DFT results

compound & space group & system & lab value & functional & remark & result \\
\hline
KAgHgS$_{2}$ & C2/m & - & - & GW (G0W0 from HSE06) & - & theoretical band gap 1.51 eV \\
Y$_{2}$Nb$_{2}$CSi$_{2}$ & C2/m & - & - & r2SCAN meta-GGA & - & mean distance from the Nb site to its first shell of neighbours 2.076 Å \\
Ge2TiSnO6 & Fm-3m & - & - & r2SCAN meta-GGA & - & density 5.546 g/cm³; mean distance to the nearest neighbour 2.106 Å; lattice constant a 7.875 Å; mean distance from the Ge site to its 12 nearest neighbours 2.785 Å \\
VNiGe & P-6m2 & +4.5% shear strain between [0001] and [1-100] & - & DFT (PBEsol) & - & density of states within about 0.2 eV of the Fermi level 1.063 states/eV per atom; mean Fermi velocity 1.831 10⁵ m/s; energy relative to the unstrained cell 6.577 meV/atom; shear stress 3.728 GPa \\
BaAl2O4 & P6322 & +2.4% uniaxial strain along [0001], other dimensions held & BaAl2O4 (P63): optical gap = 6.5 eV (roughly, at 10 K, by ultraviolet excitation spectroscopy, on a powder) & B3PW91 & - & theoretical smallest direct gap 6.073 eV \\
MgZrN$_{2}$ & P3m1 & - & - & DFT (PBEsol) & doubtful & hole mass (harmonic mean over directions) 0.549 m_e \\
Pb$_{2}$MgSeTe$_{2}$ & I4/mmm & - & - & HISS & - & theoretical smallest direct gap 1.663 eV \\
Cd$_{3}$Hg$_{3}$Se$_{5}$Te & P3m1 & - & - & Stillinger-Weber (force field) & - & bulk modulus 50 GPa \\
Al$_{7}$AsSb$_{6}$ & I-4m2 & - & - & r2SCAN meta-GGA & - & elastic constant C33 88.59 GPa; elastic constant C44 42.67 GPa; Poisson's ratio (Hill average) 0.256; Vickers hardness (empirical estimate) 5.101 GPa; longitudinal speed of sound in a polycrystal 4.985 km/s; transverse speed of sound in a polycrystal 2.855 km/s \\
Hf$_{3}$MoN$_{3}$ & R3m & - & - & PBEsol+DMFT & - & largest lasting moment of a d shell in the paramagnet 0.271 μB; largest instantaneous moment of a d shell 1.747 μB; mass enhancement of the quasiparticles 1.115 \\
Sr$_{2}$Mn$_{3}$Bi$_{2}$O$_{2}$ & I4/mmm & no spin & - & r2SCAN meta-GGA & - & density of states within about 0.4 eV of the Fermi level 0.979 states/eV per atom \\
Sr$_{2}$LiAgP$_{2}$ & Pmm2 & - & - & PET-MAD-S 1.6 (machine-learned potential) & without LO-TO splitting & highest zone-center phonon frequency 435 cm-1 \\
Pb$_{2}$Cd$_{6}$S$_{7}$Se & P3m1 & - & - & GLLB-SC & - & mean electron effective mass 0.34 m_e \\
CaNiSi2 & Cmcm & - & - & PET-OMat-S (machine-learned potential) & - & lowest optical phonon at the zone centre (negative if imaginary) 105.6 cm⁻¹ \\
Ca$_{7}$Bi$_{3}$O$_{2}$ & I4/mmm & - & - & r2SCAN meta-GGA & - & volume 25.2 Å³/atom \\
Li2GeTe3 & Cm & Imm2 order & - & MACE-MPA-0 (machine-learned potential) & - & volume 30.9 Å³/atom \\
BaSe & P6$_{3}$/mmc & - & - & BEEF-vdW & - & elastic constant C33 80.36 GPa; elastic constant C44 18.53 GPa; Poisson's ratio (Hill average) 0.269; longitudinal speed of sound in a polycrystal 3.443 km/s; transverse speed of sound in a polycrystal 1.937 km/s; elastic Debye temperature 192.2 K \\
SrCaHf2O6 & P4/mmm & - & - & SevenNet-0 (machine-learned potential) & - & lowest optical phonon at the zone centre (negative if imaginary) -129.5 cm⁻¹ \\
Nb5Se4 & I4/m & +3% biaxial strain in the (110) plane & - & WC & - & density of states within about 0.2 eV of the Fermi level 0.568 states/eV per atom \\
Hf2SiNi4Ge4 & Immm & - & - & DFT (PBEsol) & without LO-TO splitting & highest zone-center phonon frequency 295 cm-1 \\
Ni$_{3}$In$_{2}$Te$_{2}$ & C2/m & +1.5% biaxial strain in the (100) plane & - & r2SCAN meta-GGA & - & longest distance from In to its first shell of neighbours 2.704 Å; strain normal to the (100) plane -1.564 % \\
Sn5S2Se4Te4 & P3m1 & - & - & rev-vdW-DF2 & - & formation energy -0.24 eV/atom \\
Ni$_{5}$AgSe & P4/mmm & - & - & HSE06 hybrid DFT & - & formation energy 0.15 eV/atom \\
Pb$_{5}$SnS$_{5}$Te & P3m1 & -1% biaxial strain in the (0001) plane & - & HSE06 hybrid DFT & - & theoretical band gap 0.28 eV \\
ScInGaCoO6 & R3 & - & - & mBEEF & doubtful & hole mass (harmonic mean over directions) 4.034 m_e \\
Lu$_{3}$ZrRu$_{4}$ & C2/m & - & - & DFT (PBEsol) & - & elastic Debye temperature 305.1 K \\
Bi7SbSe12 & Pm & on the lattice of Bi7SbS12 & - & PBEsol+D3 & - & hole mass (harmonic mean over directions) 0.562 m_e \\
LiMnIrO$_{6}$ & P-31m & - & - & v2-sregTM & doubtful: the average over energy may be far from the value at the Fermi level itself, and can even change the other way & density of states within about 0.4 eV of the Fermi level 0.587 states/eV per atom \\
La$_{2}$AgPb & Fm-3m & - & - & optB86b-vdW & - & volume 29.4 Å³/atom \\
Y3Ni2ZnAl3 & P-62m & - & - & SevenNet-0 (machine-learned potential) & - & bulk modulus 82 GPa \\
Hf$_{4}$Al$_{3}$ & P6/mmm & +1.5% biaxial strain in the (0001) plane & - & PET-OMat-S (machine-learned potential) & - & energy relative to the unstrained cell 4.708 meV/atom; mean in-plane stress, positive in tension 2.760 GPa \\
Sc$_{2}$CuGa$_{2}$ & Amm2 & - & - & MACE-MPA-0 (machine-learned potential) & - & lowest optical phonon at the zone centre (negative if imaginary) 93.09 cm⁻¹ \\